Q: What does r²SCAN give for a (100) slab of monoclinic Lu₂Mo₄O₁₅ (space group P2₁/c)?
A: The valence band maximum below the vacuum level is 8.50 eV.

Q: What does r2SCAN+rVV10 give for a (102) slab of tetragonal SrCdBiH (space group P4/nmm)?
A: The valence band maximum below the vacuum level is 3.50 eV.

Q: What does r²SCAN give for the (010) surface of Pb2UO2(PO4)2 (space group P-1)?
A: The valence band maximum below the vacuum level is 6.77 eV.

Q: What does r2SCAN+U give for a (31-2) slab of monoclinic ZnNi₄O₅ (space group C2/m)?
A: The valence band maximum below the vacuum level is 5.19 eV.

Q: What does r2SCAN+rVV10 give for a (100) slab of orthorhombic BiSc₃S₆ (space group Fdd2)?
A: The valence band maximum below the vacuum level is 5.78 eV.

Q: What does r2SCAN+rVV10 give for a (110) slab of monoclinic PaVO₅ (space group C2/c)?
A: The valence band maximum below the vacuum level is 8.79 eV.

Q: What does r²SCAN give for the (100) surface of Gd2AsO5 (space group P-1)?
A: The valence band maximum below the vacuum level is 6.22 eV.

Q: What does r²SCAN give for a (11-23) slab of rhombohedral La₃O₃Se (space group R-3)?
A: The valence band maximum below the vacuum level is 2.35 eV.

Q: What does r²SCAN give for a (010) slab of orthorhombic BaCu₂SiS₄ (space group I222)?
A: The valence band maximum below the vacuum level is 5.06 eV.

Q: What does r2SCAN+rVV10 give for the (112) surface of GaAlP2 (space group P-4m2)?
A: The valence band maximum below the vacuum level is 5.78 eV.

Q: What does r2SCAN+rVV10 give for the (110) surface of GeSiS4 (space group I-4)?
A: The valence band maximum below the vacuum level is 6.16 eV.

Task: estimate the r2SCAN+rVV10 result for a (110) slab of monoclinic tetraarsenic tetrasulfide (As₄S₄) (space group C2/c).
Answer: valence band maximum below the vacuum level 5.75 eV

Task: estimate the r2SCAN+rVV10 result for a (010) slab of orthorhombic TiSnO₄ (space group Cmmm).
Answer: valence band maximum below the vacuum level 7.48 eV

Task: estimate the r²SCAN result for a (011) slab of orthorhombic MnVO₄ (space group Cmcm).
Answer: valence band maximum below the vacuum level 6.89 eV

Task: estimate the r²SCAN result for the (121) surface of GdScO3 (space group Pnma).
Answer: valence band maximum below the vacuum level 6.31 eV

Q: What does r²SCAN give for a (11-1) slab of monoclinic Cs₃GeTe₃ (space group C2/c)?
A: The valence band maximum below the vacuum level is 3.47 eV.

Task: estimate the r²SCAN result for a (110) slab of orthorhombic K₂ZnSi₂O₆ (space group C222₁).
Answer: valence band maximum below the vacuum level 5.34 eV

Task: estimate the r²SCAN result for a (102) slab of tetragonal ZnBe₃Se₄ (space group I-42m).
Answer: valence band maximum below the vacuum level 6.18 eV

In experiments on the (101) surface of TiO2 (I41/amd), the ionisation energy is 8.07 eV ((101) face, photoelectron spectroscopy).
Q: What does r²SCAN give for a (101) slab of anatase (titanium dioxide)?
A: The valence band maximum below the vacuum level is 7.74 eV.

Task: estimate the r²SCAN result for a (201) slab of monoclinic BaPd₂S₄ (space group P2₁/m).
Answer: valence band maximum below the vacuum level 4.65 eV

Task: estimate the r²SCAN result for a (1-20) slab of triclinic TaSbO₄ (space group P-1).
Answer: valence band maximum below the vacuum level 6.69 eV

Q: What does r²SCAN give for a (10-12) slab of trigonal YSc₂N₃ (space group P-3m1)?
A: The valence band maximum below the vacuum level is 3.46 eV.

Task: estimate the r²SCAN result for a (110) slab of tetragonal potassium ferrite (KFeO₂) (space group I-42d).
Answer: valence band maximum below the vacuum level 4.07 eV

Q: What does r²SCAN give for a (10-11) slab of trigonal BaMg₂Cl₆ (space group P-31m)?
A: The valence band maximum below the vacuum level is 7.58 eV.